Computed values

Q: What does GGA-PBEsol give for orthorhombic AuRbO2 [Cmcm] (biaxial ε∥ = +1.6%, (001) plane)?
A: The cell parameter a is 4.802 Å, the b is 12.29 Å, the lattice parameter c is 6.006 Å, the crystal density is 5.894 g/cc, the ⟨dNN⟩ is 2.213 Å and the min. Rb–1NN distance is 2.828 Å.
Measurements on AuRbO2 (Cmcm) find a = 4.56, b = 12.3, c = 5.96 Å (on the paper's own axes). Measurements on unstrained AuRbO2 (KCuO2 type, Cmcm) find a density of 6.2 g/cm³ (X-ray diffraction).

Task: estimate the GGA-PBEsol result for an ultrathin sheet of Sb2SeTe2.
Answer: cell parameter a 4.153 Å, ⟨dNN⟩ 2.935 Å, z_max − z_min of the atomic positions 7.227 Å, min. Sb–1NN distance 2.803 Å and maximum first-shell Sb–neighbour separation r_max 3.131 Å

Q: What does PET-OMat-S+D3(BJ) (machine-learned potential) give for Al4P2AsSb [Pm]?
A: The Voigt–Reuss–Hill shear modulus is 35.54 GPa, the E_VRH is 91.62 GPa, the νH is 0.289, the Vickers hardness predicted by an empirical model is 5.366 GPa, the aggregate compressional wave velocity VP is 6.006 km/s and the polycrystalline transverse sound velocity is 3.272 km/s.

Q: What does DFT-LDA give for tetragonal AuInP2 [P-4m2]?
A: The mean atomic volume is 21.4 Å³ per atom.

Q: What does GGA-PBE give for PbGe3 [P-4m2]?
A: The formation enthalpy is 0.18 eV per atom.

Q: What does PW91 give for tetragonal HgCdSe2 [P-4m2]?
A: The mean atomic volume is 30.3 Å³ per atom.

Q: What does HSE06@PBE give for monoclinic ZnMgO2 [Cm] (under uniaxial strain of +2.4% in the [010] direction)?
A: The computed band gap is 3.63 eV.
Experimentally, Mg0.5Zn0.5O (alloy) has a band gap of 4.5 eV (film, metastable solid solution).

Task: estimate the revPBE result for trigonal TiVCSn [P3m1].
Answer: N(E) within ~0.2 eV of EF 0.881 states/eV per atom and Fermi-surface average of vF 1.861 10⁵ m/s

Task: estimate the r2SCAN meta-GGA result for rhombohedral LiOsO3 (lithium osmate) [R-3c] (biaxial ε∥ = -1.5%, (0001) plane).
Answer: mean atomic volume 9.6 Å³ per atom

Q: What does PET-OMat-S (machine-learned potential) give for monoclinic PdPtGeSi [P21/m] (biaxial ε∥ = -0.5%, (001) plane)?
A: The strain-induced change in total energy is 0.496 meV atom⁻¹ and the ⟨σ∥⟩ (tension positive) is -0.948 GPa.

Task: estimate the GGA-PBEsol result for rhombohedral Bi2GaIn [R3m] (in the InGaSb2 lattice).
Answer: total density of states (TDOS) at EF 0.089 states/eV per atom

Q: What does GGA-PBE give for β-tin germanium [I41/amd]?
A: The N(E) within ~0.2 eV of EF is 0.412 states/eV per atom, the Fermi-surface average of vF is 13.28 10⁵ m/s, the Voigt–Reuss–Hill shear modulus is 35.61 GPa, the E_VRH is 91.24 GPa, the E − E_lonsdaleite is 204.3 meV atom⁻¹ and the νH is 0.281.
Experiment gives Ge (Fd-3m) a shear modulus of 55.3 GPa, a Young's modulus of 130.3 GPa (298 K, quasi-isotropic) and a Poisson's ratio of 0.278 (close to -s12/s11, cube-axis value).

Task: estimate the r2SCAN meta-GGA result for HfTaTi2O8 [Pmmm].
Answer: mean atomic volume 11.4 Å³ per atom

Task: estimate the DFT-LDA result for TiTaNbSi6 [P2].
Answer: mean atomic volume 13.9 Å³ per atom

Task: estimate the r2SCAN+D4 result for In2PAs [I-42d].
Answer: formation enthalpy -0.37 eV per atom

Task: estimate the HSE06 hybrid DFT result for trigonal Se [P3221].
Answer: computed band gap 1.07 eV
Experiment gives it a band gap of 1.87 eV (trigonal).

Task: estimate the GGA-PBEsol result for tetragonal Ba2CaWO6 (barium calcium tungstate) [I4/m].
Answer: computed band gap 2.90 eV
Experimentally, it has a band gap of 3.6 eV (powder, diffuse reflectance).

Task: estimate the GGA-PBEsol result for cubic perovskite cesium tin iodide.
Answer: bulk elastic modulus 18 GPa

Q: What does PET-OMat-S (machine-learned potential) give for BeZnSe2 [P3m1]?
A: The frequency of the lowest Γ-point optical mode (negative values denote imaginary frequencies) is 74.65 cm^-1.

Task: estimate the Stillinger-Weber (force field) result for trigonal Zn2Cd4SSe5 [P3m1].
Answer: mean atomic volume 25.4 Å³ per atom

Q: What does PET-OMat-S (machine-learned potential) give for TaNb2N3 [P-6m2] (+2.25% biaxial strain in the (0001) plane)?
A: The mean atomic volume is 11.5 Å³ per atom.

Q: What does EAM (force field) give for orthorhombic MoW6 [Fmmm]?
A: The Voigt–Reuss–Hill shear modulus is 153.7 GPa, the E_VRH is 394.8 GPa, the νH is 0.284, the aggregate compressional wave velocity VP is 5.329 km/s, the polycrystalline transverse sound velocity is 2.926 km/s and the θD from elastic constants is 386.7 K.

Task: estimate the GGA-PBEsol result for rhombohedral CdGeO3 (cadmium metagermanate) [R-3c] (biaxial ε∥ = +1%, (0001) plane).
Answer: mean atomic volume 10.5 Å³ per atom
When unstrained CdGeO3 (C2/c) is measured, the volume is 13.41 Å³/atom (diffraction).

Q: What does r2SCAN meta-GGA give for C54 titanium disilicide [Fddd] (at a pressure of 5 GPa)?
A: The cell parameter a is 4.732 Å, the b is 8.132 Å, the lattice parameter c is 8.450 Å, the crystal density is 4.251 g/cc, the ⟨dNN⟩ is 2.506 Å and the min. Ti–1NN distance is 2.523 Å.
Experimentally, TiSi2 (Fddd) has a = 4.8, b = 8.268, c = 8.552 Å (diffraction, on the paper's own axes). Experimentally, TiSi2 (Fddd) at ambient pressure has a density of 4.043 g/cm³.